- ilmenite-type magnesium metasilicate: B3LYP isotropic shear modulus 126 GPa, isotropic Young's modulus 313 GPa, isotropic Poisson's ratio 0.243, elastic constant C11 453 GPa, elastic constant C12 149 GPa, elastic constant C13 72.0 GPa [measured: shear modulus = 132 GPa (akimotoite), Poisson's ratio = 0.24 (akimotoite), C11 = 472 GPa (ilmenite, single crystal), C12 = 168 GPa (ilmenite structure, 298 K), C13 = 70 GPa (ilmenite structure, 298 K); MgSiO3 (phase not stated): Young's modulus = 90 GPa (ceramic)]
- TbN (Fm-3m): vdW-DF2 (remark: 4f levels left out) calculated least direct gap 0.57 eV
- NaGe3P3 (Pmc2_1, No. 26): rVV10 volume 23.1 Å³ per atom [measured: volume = 22.51 Å³/atom (93 K, diffraction)]
- europium oxysulfate (Eu2O2(SO4)) (C2/c, No. 15): PBEsol net moment 1.33 μB per atom
- ZnWO4 (P2/c): HSEsol volume 10.7 Å³ per atom [measured: volume = 11.03 Å³/atom (diffraction)]
- LuMnO3 (P63cm): revPBE+D3 energy of formation -2.61 eV per atom
- Bi2I4O13 (P2_12_12_1, No. 19): r²SCANh energy of formation -0.56 eV per atom
- Nd3Te4 (I-43d, No. 220): r²SCAN+rVV10 volume 30.6 Å³ per atom [measured: volume = 29.95 Å³/atom (diffraction)]